Computed values

crystal, space group, system, method, volume [Å³ per atom], experiment
CsSc₃O₅, Amm2, -, r²SCAN, 15.5, -
Be₈BCl₃F₁₆, P2, -, r²SCAN, 17.9, -
Na2Li2Rh4Pd8Ge3Si3, C2/m, -, r²SCAN, 14.3, -
AgRhO3, P-1, -, r2SCANh, 12.6, -
KZnSiO₂(BO₃), P6₅, non-spin-polarized, r²SCAN, 18.2, -
NaLi₂SF, P6₃/mmc, -, r2SCAN+rVV10, 15.1, -
perovskite LaRhO₃, -, -, r²SCAN, 12.5, "volume = 12.43 Å³/atom (294 K, diffraction)"
Ba₂MgH₆, P3̄m1, -, r2SCAN+rVV10, 14.3, -